DFT results

1. C10H22Cl4Se2Sn in C2/c, at 2 GPa: r²SCAN+D3(BJ) theoretical VBM–CBM gap 3.20 eV
2. monoclinic C$_5$H$_8$Te$_3$ in C2/c, No. 15: evGW0@r²SCAN theoretical VBM–CBM gap 2.43 eV
3. TlAlPo2 in I4/mcm, +4.5% biaxial strain in the (001) plane, other dimensions held: LDA strain-induced change in total energy 24.32 meV atom⁻¹, avg. in-plane stress (+ = tension) 2.496 GPa
4. hexagonal lanthanum oxide, +1% (11$\bar{2}$0) biaxial strain: PET-OMat-S (machine-learned potential) atomic volume 16.8 Å³ per atom [observed: unstrained La2O3 (Ia-3): volume 18.62 Å³/atom (diffraction)]